Calculated properties

orthorhombic ordered Mg₁.₅Cd₀.₅NI in Cmm2, +0.8% uniaxial strain parallel to [010] by DFT-PBEsol -> energy difference ΔE with respect to the unstrained lattice 0.443 meV atom⁻¹, uniaxial tensile stress (negative in compression) 0.824 GPa
orthorhombic V₃NbO₈ in Cmmm by DFT (LDA) -> net magnetic moment μ 0.33 μB/atom
orthorhombic ordered Cd₀.₇₅Zn₀.₂₅Se in Cmmm by DFT-PBEsol -> atomic volume 21.7 Å^3/atom
NiRu2Al3 in P-3m1 by DFT-r2SCAN -> D(E) averaged from about 0.2 eV below to about 0.2 eV above EF 0.224 states/eV per atom
HfGe4SiN8 in R3m, -1.6% biaxial strain in the (10-10) plane by DFT-r2SCAN -> cell parameter along the c axis 14.09 angstrom, density 7.191 g/cm3, average nearest-neighbor distance ⟨dNN⟩ 1.915 angstrom, minimum distance from N to its nearest neighbors 1.862 angstrom, distance from N to its farthest first-shell neighbor 2.047 angstrom, out-of-plane strain ε⊥ for the (101̄0) orientation 1.200 %
W2Mo2Se3Te5 in P3m1 by DFT (LDA) (remark: doubtful: the gap is so narrow that the bands may be inverted) -> effective mass of electrons 0.68 m_0
monoclinic ordered Ta₁.₅Nb₀.₅O₅ in Pm, at 15 GPa by SevenNet-l3i5+D3(BJ) (machine-learned potential) -> atomic volume 13.2 Å^3/atom
monoclinic NiMnP₂S₆ in C2 by rev-vdW-DF2 -> atomic volume 19.0 Å^3/atom
4H-SiC in P6₃mc, (0001) in-plane biaxial strain of -3% by DFT (LDA) -> computed VBM–CBM gap 1.90 eV [measured: unstrained SiC (4H, P63mc): band gap = 3.26 eV (below 5 K)]
trigonal AlTlPAs in P3m1 by PBE+D3 -> arithmetic mean of the Voigt and Reuss shear moduli 28.78 GPa, polycrystalline Young's modulus (Hill) 74.15 GPa, C11 97.76 GPa, C12 41.28 GPa, C13 30.37 GPa, C33 126.8 GPa
trigonal Zn₂CuO₃ in P3m1, P3m1 ordering, 33% unlike pairs by DFT-PBE -> net magnetic moment μ 0.02 μB/atom
rhombohedral Ga₇N₄P₃ in R3m, +2% uniaxial strain parallel to [0001] by PET-OMAD-S (machine-learned potential) -> atomic volume 14.9 Å^3/atom
orthorhombic ordered Mg₀.₂₅Zn₀.₇₅O in Amm2, +2% uniaxial strain parallel to [100] by rigid-ion Morse (force field) -> energy difference ΔE with respect to the unstrained lattice 1.365 meV atom⁻¹, uniaxial tensile stress (negative in compression) 1.754 GPa
tetragonal ordered Ga₀.₇₅Al₀.₂₅ in I4/mmm, at 16 GPa by PET-OMat-S (machine-learned potential) (remark: without LO-TO splitting) -> highest optical phonon frequency at Γ 270 cm^-1
hexagonal SnCu₃ in P6₃/mmc by DFT (LDA) -> atomic volume 13.5 Å^3/atom [measured: SnCu3 (Cmcm): volume = 14.29 Å³/atom (293 K, diffraction)]
monoclinic SnHfCd₂O₆ in C2/m by DFT (LDA) -> atomic volume 12.0 Å^3/atom
spinel Ga₂MgO₄ in Fd3̄m, (001) in-plane biaxial strain of +4.5% by revPBE -> atomic volume 11.6 Å^3/atom
NaFeF3 in Cmcm, +1.5% biaxial strain in the (010) plane by MACE-MPA-0 (machine-learned potential) -> atomic volume 13.0 Å^3/atom [measured: unstrained NaFeF3 (Cmcm): volume = 11.95 Å³/atom (300 K, diffraction)]
cubic AlScO₃ in Pm3̄m by DFT (LDA) -> effective mass of electrons 0.59 m_0
tetragonal In₃Cd₂RhCe in P4̄m2 by revTPSS (remark: doubtful: it includes the strain energy of another functional's geometry) -> ΔHf -0.32 eV/atom
fcc Ca, -2% uniaxial strain parallel to [001] by RPBE -> atomic volume 44.3 Å^3/atom [measured: unstrained Ca (Fm-3m): volume = 43.63 Å³/atom (299 K, diffraction)]
orthorhombic TiSi in Cmmm, +2% uniaxial strain parallel to [100] by DFT-PBEsol (remark: doubtful) -> energy difference ΔE with respect to the unstrained lattice 1.810 meV atom⁻¹
tetragonal ordered CdSe₀.₅Te₀.₅ in P4̄m2 by DFT-PBE -> computed VBM–CBM gap 0.51 eV
α-cristobalite SiO₂ in P4₁2₁2, at 4 GPa by DFT-PBEsol -> computed min. direct gap 5.736 eV [measured: SiO2 (P42/mnm) at ambient pressure: optical gap = 8.75 eV (single crystal, 290 K, optical absorption threshold)]